WB$_2$ (No. 166) / GGA-PBEsol / volume per atom: 9.4 Å³/atom [lab value: WB2 (P6/mmm): volume = 8.03 Å³/atom (diffraction)]